At the DFT (PBE) level, Tl₂AgTiF₆ (space group Fm3̄m) (remark: doubtful) shows a G<sub>Hill</sub> of 2.86 GPa, an E<sub>Hill</sub> of 8.18 GPa, a C<sub>11</sub> of 29.34 GPa, a C<sub>12</sub> of 13.71 GPa, a C<sub>44</sub> of 1.23 GPa and a Hill-averaged Poisson ratio of 0.428.
According to DFT (PBEsol), wurtzite HgTe (space group P63mc) has a bulk modulus K of 43 GPa. As measured, HgTe (F-43m) has a bulk modulus of 42.3 GPa.
According to DFT (PBEsol), MgCd3ZnTe5 (space group Cm) (+1% biaxial strain in the (001) plane) has an average volume per atom of 33.0 Å^3/atom.
According to DFT-LDA, V<sub>2</sub>Pt<sub>2</sub>S<sub>7</sub>Te (space group P3m1) has a net magnetic moment μ of 0.06 μ_B/atom.
According to PBE+D3(BJ), Mo<sub>2</sub>WTaSe<sub>8</sub> (space group Pmm2) has a distance from W to its farthest first-shell neighbor of 2.541 Å.
At the PET-MAD-S 1.6 (machine-learned potential) level, HfZrN2 (space group P-6m2) (+3% biaxial strain in the (0001) plane) shows a total energy per atom referenced to zero strain of 31.91 meV atom⁻¹ and an average in-plane normal stress (+ tensile, − compressive) of 13.46 GPa.
At the DFT (PBE) level, LaBiAl2O6 (space group P-3m1) shows an average electron effective mass of 0.47 mₑ.
According to MACE-MPA-0 (machine-learned potential), AlInO<sub>3</sub> (space group R3c) has a C<sub>44</sub> of 84.41 GPa.
According to WC, MnRu (space group Pm-3m) has a density of states within about 0.2 eV of the Fermi energy of 0.636 states/eV per atom, an average Fermi velocity of 5.009 10⁵ m/s, a degree of spin polarisation around E<sub>F</sub> of 66.08 % and a largest atomic spin magnetic moment of 2.854 μ_B.
At the DFT-LDA level, a nanosheet of NbAlAs<sub>2</sub>Br<sub>2</sub> (-0.8% biaxial strain in its plane) (remark: doubtful) shows an ionization energy of 5.50 eV.
At the r2SCAN+rVV10 level, VMo<sub>2</sub>WSe<sub>8</sub> (space group P-6m2) (+1.5% biaxial strain in the (0001) plane, other dimensions held) shows a density of states within about 0.4 eV of the Fermi energy of 0.120 states/eV per atom, a degree of spin polarisation around E<sub>F</sub> of -13.49 % and a largest atomic spin magnetic moment of 1.113 μ_B.
According to DFT (PBEsol), manganese monotelluride (space group P6<sub>3</sub>/mmc) (+3.6% biaxial strain in the (0001) plane, other dimensions held) has a mean nearest-neighbour (NN) spacing of 2.835 Å, a shortest Mn–neighbor distance in the first coordination shell of 2.835 Å and a distance from Mn to its farthest first-shell neighbor of 3.095 Å.
At the DFT (PBEsol) level, WV3Se6Te2 (space group P3m1) shows a density of states within about 0.4 eV of the Fermi energy of 0.485 states/eV per atom, a degree of spin polarisation around E<sub>F</sub> of -16.43 % and a largest atomic spin magnetic moment of 0.736 μ_B.
According to DFT-LDA, Mg2FeClBr5 (space group P3m1) has a net magnetic moment μ of 0.44 μ_B/atom.
According to r2SCAN meta-GGA, WTa<sub>3</sub>Hf<sub>2</sub>C<sub>6</sub> (space group Cm) has a density of states within about 0.4 eV of the Fermi energy of 0.301 states/eV per atom.
According to DFT (PBEsol), Ga<sub>3</sub>Sc<sub>2</sub>YN<sub>6</sub> (space group C2) (+0.5% biaxial strain in the (010) plane) has a calculated band gap of 1.39 eV.
At the TPSS level, beta-trigermanium tetranitride (remark: doubtful: it includes the strain energy of another functional's geometry) shows a formation energy of 0.04 eV/atom. When Ge3N4 (phase not stated) is measured, the formation enthalpy is -65.3 kJ/mol (298 K).
According to r2SCAN meta-GGA, a nanosheet of WZrS<sub>2</sub>Se<sub>2</sub> (remark: doubtful) has a density of states within about 0.2 eV of the Fermi energy of 0.483 states/eV per atom.
At the PET-OMat-S (machine-learned potential) level, Sc5TiN6 (space group P-3m1) shows a bulk modulus K of 202 GPa.
At the DFT (PBEsol) level, AlGaCu (space group Fmmm) (+3% biaxial strain in the (001) plane) shows a unit cell dimension a of 5.017 Å, a unit cell dimension b of 8.754 Å, a c-axis length of 8.281 Å, a mass density of 5.854 g/cc, a mean nearest-neighbour (NN) spacing of 2.563 Å and a shortest Ga–neighbor distance in the first coordination shell of 2.631 Å.
According to DFT-LDA, InLaSTe (space group R3m) (remark: doubtful: it includes the strain energy of another functional's geometry) has a formation energy of -1.23 eV/atom.
At the MACE-MPA-0 (machine-learned potential) level, CdZnS2 (space group I-42d) shows a bulk modulus K of 59 GPa.
According to optB86b-vdW, MgZr2N3I (space group P4/mmm) has a density of states within about 0.2 eV of the Fermi energy of 0.230 states/eV per atom.
According to DFT (PBEsol), ordered Sc<sub>0.5</sub>In<sub>0.5</sub>N (space group R-3m) (+2% biaxial strain in the (0001) plane, other dimensions held) has a calculated band gap of 1.87 eV.
According to DFT (PBE), SnSiGe2 (space group P3m1) (+2.4% uniaxial strain along [11-20], other dimensions held) has a mean nearest-neighbour (NN) spacing of 2.521 Å, a shortest Ge–neighbor distance in the first coordination shell of 2.427 Å and a distance from Ge to its farthest first-shell neighbor of 2.694 Å.
At the DFT (PBE) level, rock-salt TiN (space group Fm-3m) (+0.75% biaxial strain in the (001) plane) shows an average volume per atom of 9.7 Å^3/atom. As measured, unstrained TiN (Fm-3m) has a volume of 9.51 Å³/atom (diffraction).
At the DFT-LDA level, BiTeCl (space group P63mc) (+1.5% uniaxial strain along [0001]) shows a total energy per atom referenced to zero strain of 0.209 meV atom⁻¹ and a σ<sub>uniaxial</sub> (tensile > 0) of 0.306 GPa.
According to SevenNet-l3i5 (machine-learned potential), PdPt<sub>3</sub>GeSi<sub>3</sub> (space group Pm) (+1% uniaxial strain along [100]) has a total energy per atom referenced to zero strain of 0.494 meV atom⁻¹ and a σ<sub>uniaxial</sub> (tensile > 0) of 1.012 GPa.
According to r2SCAN meta-GGA, HfTiNb2C2N2 (space group P3m1) (-1% uniaxial strain along [11-20]) has an average volume per atom of 10.9 Å^3/atom.
At the DFT (PBEsol) level, cubic boron monophosphide (-0.5% uniaxial strain along [111]) shows an ε<sub>s</sub> of 9.4. In experiments on unstrained BP (F-43m), the static permittivity is 11.
At the DFT (PBE) level, Y2CoC4 (space group Ibam) shows an average volume per atom of 13.0 Å^3/atom.
According to DFT-LDA, L12 scandium trialuminide (-0.75% biaxial strain in the (001) plane) has a density of states within about 0.2 eV of the Fermi energy of 0.326 states/eV per atom and an average Fermi velocity of 7.154 10⁵ m/s.